[B3LYP] In2PAs (space group P-4m2): computed smallest direct gap = 1.182 eV
[DFT-LDA] zinc-blende CdTe (space group #216), +3% equibiaxial strain in (001): volume = 33.1 Å³/atom; vs lab value: unstrained CdTe (F-43m): volume 34.01 Å³/atom (diffraction)